First-principles data

r2SCAN run on Mn2Ag2OF6 (Fd-3m, no. 227) finished: maximum atom-resolved spin moment = 4.260 μB
PBE+U run on AuV4O10 (C2/m, no. 12) finished: ΔH_f = -2.05 eV/atom
revPBE+D3(BJ) run on B1 SrO finished: V/N = 17.1 Å³ per atom [observed: volume = 17.18 Å³/atom (diffraction)]
PBE run on L12 Pt3Pd, +2.4% shear strain between [110] and [001] finished: calculated energy band gap = 0.00 eV
LDA run on AlGa2PAs2 (P3m1, no. 156) (remark: without LO-TO splitting) finished: highest phonon wavenumber at q = 0 (without LO–TO splitting) = 419 cm^-1
PBEsol run on GeSc2Se2Te2 (Imm2, no. 44), -1% uniaxial strain along [010] finished: energy difference ΔE with respect to the unstrained lattice = 1.370 meV per atom, σ_uniaxial (tensile > 0) = -1.582 GPa
r2SCAN run on 6H-SiC (P63mc), started as P63mc (form 2) (remark: doubtful: it includes the strain energy of another functional's geometry) finished: total-energy difference E − E_P-6m2 = -509.6 meV per atom
PET-MAD-S 1.6 (machine-learned potential) run on HfNbC2 (P4/mmm) finished: V/N = 11.8 Å³ per atom
PBE run on WC-type NbN (P-6m2, no. 187) (remark: without LO-TO splitting) finished: highest phonon wavenumber at q = 0 (without LO–TO splitting) = 514 cm^-1
TPSS run on ordered ScTa0.5Nb0.5O4 (P2, no. 3), +1.2% uniaxial strain along [100] finished: calculated energy band gap = 3.78 eV
LDA run on AlPTe4 (I222) finished: calculated energy band gap = 0.00 eV
PBEsol run on ordered Ge0.2Si0.8C (I-4, no. 82), on the lattice of SnSi4C5 finished: frequency of the lowest Γ-point optical mode (negative values denote imaginary frequencies) = 266.3 cm^-1, average high-frequency dielectric constant = 7.502, directionally averaged long-wavelength refractive index = 2.739
PBEsol run on BiLaO3 (R3c) finished: V/N = 16.6 Å³ per atom
PBE+D3(BJ) run on MoZrS3Te (P3m1, no. 156) finished: electronic DOS in a window of about ±0.2 eV centered on the Fermi energy = 0.621 states/eV per atom, direction-averaged ω_p = 2.327 eV, in-plane Drude plasma frequency = 2.842 eV, Drude ħω_p (c-axis component) = 0.311 eV, ⟨ρλ⟩ (orientational average) = 22.48 10⁻¹⁶ Ω m², in-plane ρλ product = 15.34 10⁻¹⁶ Ω m²
LDA run on C (R-3m), -3% biaxial strain in the (0001) plane finished: frequency of the lowest Γ-point optical mode (negative values denote imaginary frequencies) = 15.52 cm^-1
PBE run on AuAg9In2 (Cmmm), +1.2% biaxial strain in the (001) plane finished: V/N = 18.7 Å³ per atom